First-principles data

At the r2SCAN meta-GGA level, La3Cu9In2 (Immm) shows an E_form of -0.2 eV atom⁻¹.
According to r2SCAN meta-GGA, the 193Ir Mössbauer spectrum of K4IrH6 (Im-3m) has an iridium isomer shift referenced to metallic iridium of 0.44 mm/s and a Mössbauer quadrupole splitting of iridium of 0.00 mm/s.
At the HSE06 hybrid DFT level, Co2PaOsO8 (Cmmm) shows a maximum absolute site-projected moment within Co spheres of 2.55 μB and a maximum absolute site-projected moment within Os spheres of 0.39 μB.
At the r2SCAN+U level, Cs2MnP4O12 (P21/c) shows a hole band mass in a direction inclined at 3° to [001] of 18 m_0.
According to r2SCAN meta-GGA, CaY4Ag5 (P4/mmm) has a L* (CIELAB colour) of 71, an a* (CIELAB colour) of 10, a b* coordinate in CIELAB colour space of 8 and a chroma C* of 13.
According to r2SCAN meta-GGA, Ti2ZnGa3 (Cmmm) has a B_0 of 120 GPa.
According to r2SCAN meta-GGA, Ti3Pd (Pm-3n) has an interband contribution to ε_2 at 3 eV of 10 and an interband contribution to ε_2 at 5 eV of 9.1.
According to r2SCAN+rVV10 shifted to the HSE06 gap, RbNpS2 (P63/mmc) has a n_⊥c (λ = 589 nm) of 2.25 and a refractive index along the c axis at 589 nm of 2.21.
According to r2SCAN+rVV10, SrPt2SnBi (P21/m) has a D(E_F) of 0.45 per eV per atom.
At the r2SCAN meta-GGA level, LaYAuZn (P4mm) shows an electric field gradient V_zz at Zn of 0.90 ×10²¹ V/m², a Zn-site field-gradient asymmetry parameter of 0.00, a magnitude of C_Q(Zn) of 2.65 MHz and a highest ν_NQR(Zn) of 0.796 MHz.
According to r2SCAN + spin-orbit coupling, TaIrSe4 (Cm) has a VB spin splitting of 150 meV, a spin-splitting parameter α of the valence band of 1.6 eV Å, a magnitude of the conduction-band spin splitting of 7 meV and a conduction band spin splitting parameter α_c of 0.37 eV Å.
According to r2SCAN shifted to the HSE06 gap, BaScSe2F (P4/mmm) has a calculated energy difference ΔE (absorption onset minus band gap) of 0.42 eV, an absorption threshold for vertical transitions at α = 10 μm⁻¹ of 2.82 eV, a direct optical absorption coefficient α at λ = 589 nm of 0.00 per μm and an ideal solar cell efficiency for a 0.5 μm thick absorber with direct absorption only of 13.8 %.
According to r2SCAN meta-GGA, Sc4Pd3Pt (R-3m) has an unscreened intraband plasma energy of 5.80 eV, a lowest bulk plasmon energy of 10.84 eV, a negative of the ratio of the real to the imaginary part of the permittivity at 633 nm of 0.98, a percentage of solar radiation absorbed by an opaque slab of 37 %, a T_vis of a 10 nm film of 58 % and a spectral width of the hyperbolic regime of 0.00 eV.
According to r2SCAN meta-GGA, ScHfFeIr (F-43m) has a reflectance at 450 nm of 48 %, a reflectance at 550 nm of 47 %, a reflectance at 633 nm of 46 % and a reflectance at 650 nm of 46 %.
At the r2SCAN meta-GGA level, Sr2CaBiO6 (C2/m) shows a magnitude of C_Q(Ca) of 1.23 MHz, a highest ν_NQR(Ca) of 0.249 MHz, an electric field gradient V_zz at Bi of 8.24 ×10²¹ V/m², a Bi-site field-gradient asymmetry parameter of 0.58, a magnitude of C_Q(Bi) of 84.1 MHz and a highest ν_NQR(Bi) of 13.6 MHz.
According to r2SCAN+rVV10, Sr2CaUS6 (P21/c) has a ⟨V_Bader⟩(Sr) of 19.2 Å³, a ⟨V_Bader⟩(Ca) of 13.0 Å³, a ⟨V_Bader⟩(U) of 17.1 Å³ and a ⟨V_Bader⟩(S) of 31.1 Å³.
At the r2SCAN meta-GGA level, TiFePtGa (F-43m) shows a real part of the dielectric constant at a wavelength of 633 nm of 5.8 and an imaginary permittivity ε″ at 633 nm of 18.
According to r2SCAN meta-GGA, ZrTiZnAl (P4mm) has a real part of the dielectric constant at a wavelength of 633 nm of -0.72 and an imaginary permittivity ε″ at 633 nm of 19.
In the lab, C5H4O3N2 (Cmc21) shows a volume of 9.65 Å³/atom (298 K, diffraction). According to r2SCAN+rVV10, C5H4O3N2 (Cmc21) has an atomic volume of 9 A^3/atom.
At the r2SCAN meta-GGA level, Ca2Cu4GeSb3 (P-4m2) shows an interband contribution to ε_2 at 3 eV of 17 and an interband contribution to ε_2 at 5 eV of 6.6.
At the r2SCAN+rVV10 level, Cs2Bi2US6 (C2/m) shows a second-order elastic constant C44 of 14.9 GPa, a second-order elastic constant C55 of 13.6 GPa, a second-order elastic constant C66 of 21.7 GPa, a second-order elastic constant C15 of -7.6 GPa, a second-order elastic constant C25 of 8.0 GPa and a second-order elastic constant C35 of -0.4 GPa.
According to r2SCAN meta-GGA, Y2CuZn (P4/mmm) has a real part of the dielectric constant at a wavelength of 633 nm of -1.1 and an imaginary permittivity ε″ at 633 nm of 12.
At the r2SCAN+rVV10 level, LaAgTe2 (Amm2) shows an electron effective mass along [010] of 0.18 m_0, an electron effective mass along the a axis of 0.47 m_0 and a m_e*[001] of 0.92 m_0.
At the r2SCAN meta-GGA level, CaLaIn2 (P4/mmm) shows a calculated band gap of 0.0 eV.